Computed values

crystal; symmetry; system; theory; remark; result; experimental value
ZnBeTe2; P-4m2; neutral vacancy on the Zn sublattice (V_Zn); DFT (r2SCAN); -; change in total cell magnetization due to one vacancy 0.00 μ_B; -
LiRh2Zn3; Cmmm; -; DFT (r2SCAN); -; "ρ 8.45 g cm⁻³; decomposition energy (negative if stable) 13 meV/atom; atomisation energy per atom 3.27 eV/atom; total density of states (TDOS) at EF 0.25 per eV per atom"; -
Sr7Pa4HfF44; P1; -; DFT (r2SCAN); -; cell volume per atom 15.8 A^3/atom; -
(10-10)-oriented κ-Hf9W4Ni surface; -; -; the study of adsorption in HSE06 (starting from r2SCAN's structures); -; hydrogen adsorption energy calculated with the HSE06 hybrid functional -1.22 eV; -
(113)-oriented Sc2RhGa8 surface; P4/mmm; -; RPBE; -; non-dissociative N2 adsorption energy with the RPBE functional -0.25 eV; -
AlTaN2; P6_3/mmc; -; hybrid DFT (HSE06); -; "computed direct band gap 2.20 eV; computed band gap including spin-orbit coupling 1.61 eV"; -
Sc2S3; Fddd; -; DFT (r2SCAN); -; bulk elastic modulus 62 GPa; -
Sc4Sn2C; I4/mmm; -; DFT (r2SCAN); -; formation energy per atom -0.85 eV/atom; -
In31RhTe16S32; Cm; -; r2SCANh; -; computed energy band gap 1.43 eV; -
Ge4TeSe3; P3m1; -; r2SCAN+rVV10; -; net magnetic moment μ 0.00 μ_B/atom; -
B11 TiAg; P4/nmm; -; DFT (r2SCAN); -; "rigidity modulus 47 GPa; Young's modulus 124 GPa"; -
TbFeAl; Amm2; -; DFT (r2SCAN); -; bulk elastic modulus 77 GPa; -
CuAl5Se8; F-43m; -; DFT (r2SCAN); no self-trapped carrier was found; energy gain upon hole self-trapping 0.00 eV; -
Zn11BeW12O48; C2; -; r2SCANh; -; cell volume per atom 10.8 A^3/atom; -
Ag4Zn3Al2; P-1; -; DFT (r2SCAN); -; bulk elastic modulus 105 GPa; -
Ba2ZnS3; Pnma; neutral vacancy on the Zn sublattice (V_Zn), Zn-rich; DFT (r2SCAN); -; formation enthalpy 3.35 eV; -
Sc3Bi2Te; I4/mmm; -; DFT (r2SCAN); -; "surface energy of the most stable facet and termination 0.46 J/m^2; Φ (lowest-energy face, lowest-energy termination) 3.63 eV"; -
CdMnSnO4; Imma; -; hybrid DFT (HSE06); -; cell volume per atom 13.2 A^3/atom; -
LiSr2Hg; Amm2; -; r2SCAN+rVV10; -; cell volume per atom 34.6 A^3/atom; -
WB4; P63/mmc; (10-10) surface; DFT (r2SCAN); -; workfunction 5.37 eV; -
In2HfF6; P-3m1; -; an optimally tuned hybrid with spin-orbit coupling; -; computed energy band gap 2.49 eV; -
NiAs-type manganese arsenide; -; -; DFT (r2SCAN); -; net magnetic moment μ 1.82 μ_B/atom; saturation moment per atom = 1.7 μB (hexagonal NiAs-type, single crystal, 0 K, magnetization)
(20-1)-oriented monoclinic germanium phosphide surface; -; -; r2SCAN+D4; -; surface energy per unit area 0.14 J/m^2; -
Fe7Ni3; P4/mmm; -; DFT (r2SCAN); -; "ρ 8.20 g cm⁻³; decomposition energy (negative if stable) 33 meV/atom; atomisation energy per atom 4.70 eV/atom; total density of states (TDOS) at EF 0.65 per eV per atom"; -
XA-type Fe2CoSi; -; -; DFT (r2SCAN); -; cell volume per atom 10.8 A^3/atom; -
SmBi2O4Br; P4/mmm; -; DFT (r2SCAN); -; "elongation of the Wulff polyhedron 1; ECS flatness 1.89; surface area fraction of the dominant form on the equilibrium crystal shape 48 %; ⟨γ⟩_Wulff 0.54 J/m^2; formation energy E_f of 5 nm NPs -2.064 eV/atom; sphericity of the Wulff shape 0.87"; -
PbCu2O2; C2/c; -; hybrid DFT (HSE06); -; cell volume per atom 15.5 A^3/atom; volume = 15.08 Å³/atom (diffraction)
(001)-oriented GdFeO3-type YTiO3 surface; -; -; DFT (r2SCAN); -; surface energy per unit area 1.44 J/m^2; -
(11-20)-oriented Ba5V5O14 surface; P-3m1; -; DFT (r2SCAN); -; ΔE_ads of undissociated H2 at the r²SCAN level -0.26 eV; -
Mg3Au6Zn; P2_1/m; -; DFT (r2SCAN); -; net magnetic moment μ 0.00 μ_B/atom; -
(001)-oriented uranium diarsenide surface; P4/nmm; -; r2SCAN+rVV10; -; workfunction 4.97 eV; -
CaZr4O9; C2/m; -; DFT (r2SCAN); -; bulk elastic modulus 154 GPa; -